Calculated properties

Experiment gives Au (phase not stated) a band gap of 0 eV (a metal, no gap). r2SCAN meta-GGA predicts that 4H-Au (space group P63/mmc) has a calculated E_g of 0.0 eV.
GW (G₀W₀@PBEsol) predicts that MgBe2N2 (space group No. 164) has a calculated E_g of 5.6 eV.
In experiments on unstrained CaS (Fm-3m), the band gap is 4.41 eV. GGA-PBE gives rock-salt CaS (space group Fm-3m) (+1.6% biaxial strain in the (111) plane, other dimensions held) a calculated E_g of 2.3 eV.
When BeSe (F-43m) is measured, the band gap is 4.0 eV. RPBE predicts that zinc-blende BeSe (space group F-43m) has a calculated E_g of 3.8 eV.
Measurements on HgGa2Se4 (I-4) find a band gap of 1.95 eV (defect chalcopyrite, 298 K). r²SCAN+D3(BJ) gives defect chalcopyrite HgGa2Se4 a calculated E_g of 1.5 eV.
PBE0@PBE predicts that CdPtF6 (space group No. 148) has a calculated E_g of 5.1 eV.
In the lab, PbF2 (CaF2 type, Fm-3m) at ambient pressure shows a band gap of 5.0 eV (approximate). GW (G₀W₀@PBEsol) predicts that β-PbF2 (external pressure of 5 GPa) has a calculated E_g of 6.3 eV.
In the lab, unstrained YIn3 (L1_2, Pm-3m) shows a band gap of 0 eV (a metal, no gap). GGA-PBEsol gives AuCu3-type YIn3 (space group No. 221) (in the unit cell of YSn3) a calculated E_g of 0.0 eV.
When MoC (phase not stated) is measured, the band gap is 0 eV (a metal, no gap). PBE+SOC gives gamma-MoC (space group P-6m2) a calculated E_g of 0.0 eV.
HSE06@PBE predicts that HgAl2Te4 (space group No. 82) has a calculated E_g of 1.9 eV.
Experiment gives unstrained BAs (cubic (zinc blende), F-43m) a band gap of 1.82 eV (single crystal, 300 K, UV-visible absorption). GW (G₀W₀@PBE) predicts that cubic BAs (space group No. 216) (-1.5% biaxial strain parallel to (001)) has a calculated E_g of 1.6 eV.
Measurements on SnS2 (P-3m1) find a band gap of 2.1 eV (n-type). GW (G₀W₀@PBE) gives 2H-SnS2 (space group P-3m1) (+1% biaxial strain in the (0001) plane) a calculated E_g of 1.8 eV.